Simulation summary

When CdInSbTe (R3m) (temperature: 300) is calculated with Boltzmann equation in PET-MAD, on a structure that the potential relaxed and DFT didn't, the MLIP-BTE ⟨κ_lat⟩ at 300 K is 5.93 W/mK, the largest principal value of the lattice thermal conductivity tensor at 300 K (machine learning interatomic potential, phonon BTE) is 6.05 W/mK, the κL along the lowest-κ direction at 300 K (MLIP, BTE) is 5.67 W/mK, the lattice thermal conductivity anisotropy ratio κ_max/κ_min at 300 K (BTE, machine-learned potential) is 1.07, the orientation-averaged phonon thermal conductivity at 300 K excluding phonon-isotope scattering (BTE with MLIP force constants) is 5.99 W/mK and the phonon ⟨Γ/ω⟩ at 300 K (MLIP, BTE) is 1.55 %.
When GaRhF6 (R-3) (temperature: 300) is calculated with Boltzmann equation in PET-OMAD, on a structure that the potential relaxed and DFT didn't, the MLIP-BTE ⟨κ_lat⟩ at 300 K is 13.93 W/mK, the largest principal value of the lattice thermal conductivity tensor at 300 K (machine learning interatomic potential, phonon BTE) is 17.31 W/mK, the κL along the lowest-κ direction at 300 K (MLIP, BTE) is 12.24 W/mK, the lattice thermal conductivity anisotropy ratio κ_max/κ_min at 300 K (BTE, machine-learned potential) is 1.41, the orientation-averaged phonon thermal conductivity at 300 K excluding phonon-isotope scattering (BTE with MLIP force constants) is 13.95 W/mK and the phonon ⟨Γ/ω⟩ at 300 K (MLIP, BTE) is 2.20 %.
When Cu2GeTeS2 (Imm2) (temperature: 300) is calculated with Boltzmann equation in PET-MAD, on a structure that the potential relaxed and DFT didn't, the MLIP-BTE ⟨κ_lat⟩ at 300 K is 4.67 W/mK, the largest principal value of the lattice thermal conductivity tensor at 300 K (machine learning interatomic potential, phonon BTE) is 5.77 W/mK, the κL along the lowest-κ direction at 300 K (MLIP, BTE) is 4.07 W/mK, the lattice thermal conductivity anisotropy ratio κ_max/κ_min at 300 K (BTE, machine-learned potential) is 1.42, the orientation-averaged phonon thermal conductivity at 300 K excluding phonon-isotope scattering (BTE with MLIP force constants) is 4.72 W/mK and the phonon ⟨Γ/ω⟩ at 300 K (MLIP, BTE) is 2.65 %.
When MgIrF6 (R-3) (temperature: 300) is calculated with Boltzmann equation in PET-OMat, on a structure that the potential relaxed and DFT didn't (remark: without scattering by spins), the MLIP-BTE ⟨κ_lat⟩ at 300 K is 6.11 W/mK, the largest principal value of the lattice thermal conductivity tensor at 300 K (machine learning interatomic potential, phonon BTE) is 7.64 W/mK, the κL along the lowest-κ direction at 300 K (MLIP, BTE) is 5.34 W/mK, the lattice thermal conductivity anisotropy ratio κ_max/κ_min at 300 K (BTE, machine-learned potential) is 1.43, the orientation-averaged phonon thermal conductivity at 300 K excluding phonon-isotope scattering (BTE with MLIP force constants) is 6.12 W/mK and the κL along a at 300 K (MLIP, BTE) is 5.34 W/mK.
We ran Boltzmann equation in PET-MAD, on a structure that the potential relaxed and DFT didn't on Sc3Zr2N4 (R-3m) (temperature: 300) (remark: without scattering by electrons; metallic, and in good metals electrons carry most of the heat; the lattice part leaves out scattering by electrons, so may be too high) and found that its MLIP-BTE ⟨κ_lat⟩ at 300 K is 21.26 W/mK, its largest principal value of the lattice thermal conductivity tensor at 300 K (machine learning interatomic potential, phonon BTE) is 26.61 W/mK, its κL along the lowest-κ direction at 300 K (MLIP, BTE) is 10.57 W/mK, its lattice thermal conductivity anisotropy ratio κ_max/κ_min at 300 K (BTE, machine-learned potential) is 2.52, its orientation-averaged phonon thermal conductivity at 300 K excluding phonon-isotope scattering (BTE with MLIP force constants) is 22.36 W/mK and its κL along a at 300 K (MLIP, BTE) is 26.61 W/mK.
We ran Boltzmann equation in PET-MAD, on a structure that the potential relaxed and DFT didn't on SbSiTe3 (R-3) (temperature: 300) and found that its MLIP-BTE ⟨κ_lat⟩ at 300 K is 2.72 W/mK, its largest principal value of the lattice thermal conductivity tensor at 300 K (machine learning interatomic potential, phonon BTE) is 3.69 W/mK, its κL along the lowest-κ direction at 300 K (MLIP, BTE) is 0.79 W/mK, its lattice thermal conductivity anisotropy ratio κ_max/κ_min at 300 K (BTE, machine-learned potential) is 4.69, its orientation-averaged phonon thermal conductivity at 300 K excluding phonon-isotope scattering (BTE with MLIP force constants) is 2.75 W/mK and its phonon ⟨Γ/ω⟩ at 300 K (MLIP, BTE) is 1.30 %. When it is measured, the thermal conductivity is 1 W/(m K) (polycrystal, 310 K, less the electrons' part).